| Crystal | Space group | Case | Theory | Remark | Result | lab value |
|---|---|---|---|---|---|---|
| trigonal In3N2P | P3m1 | - | DFT-PBEsol | doubtful | phonon contribution to the basal-plane electrical resistivity at 300 K 39.75 μΩ·cm; e-ph resistivity at 300 K (I ∥ c) 75.78 μΩ·cm; electron-phonon coupling constant λ 0.187; 300 K electron mean free path 23.23 nm | - |
| zinc-blende BN | - | -1% uniaxial strain along [110] | DFT-PBEsol | - | Voigt–Reuss–Hill shear modulus 393.6 GPa; Young's modulus E in the Hill approximation 887.3 GPa; E_strained − E_unstrained 1.724 meV/atom; uniaxial stress σ (positive in tension) -9.300 GPa; Poisson's ratio (Voigt–Reuss–Hill average) 0.127 | BN (F-43m): Poisson's ratio = 0.12 (single crystal, dense-aggregate value from single-crystal elastic constants); unstrained BN (cubic, F-43m): shear modulus = 409 GPa (isotropic average), Young's modulus = 850 GPa (polycrystal, bulk, 100 nm indent depth, nanoindentation) |
| trigonal GaTaN2 | P3m1 | - | DFT-PBEsol | without LO-TO splitting | highest phonon wavenumber at q = 0 (without LO–TO splitting) 609 cm^-1 | - |
| tetragonal MgPb2Se2Te | I4/mmm | - | PET-MAD-S 1.6 (machine-learned potential) | without LO-TO splitting | highest phonon wavenumber at q = 0 (without LO–TO splitting) 170 cm^-1 | - |
| B2 AgMg | Pm-3m | - | optB88-vdW | - | elastic stiffness coefficient c44 48.56 GPa; direction-averaged Drude plasma frequency 8.481 eV; directionally averaged resistivity–mean free path product 9.204 10⁻¹⁶ Ω m²; Poisson's ratio (Voigt–Reuss–Hill average) 0.317; polycrystalline longitudinal sound velocity 4.180 km s⁻¹; transverse elastic wave velocity in the polycrystal 2.164 km s⁻¹ | C44 = 48 GPa (B2, single crystal, 298 K) |
| wurtzite ZnTe | - | - | AM05 | - | theoretical band-gap energy 1.3 eV | ZnTe (P63mc): band gap = 2.3 eV (nanostructure, micro-photoluminescence of single nanowires at room temperature) |
| monoclinic FeSeS | P2/m | 1 + 1 superlattice | PET-OMat-S (machine-learned potential) | - | average κL at 300 K 20.49 W/m-K; orientation-averaged phonon thermal conductivity at 300 K for isotopically pure material 22.51 W/m-K | - |
| VSe | P63/mmc | - | DFT (LDA) | not the ground state; doubtful | mean magnitude of the group velocity on the Fermi surface 2.310 10⁵ m/s | - |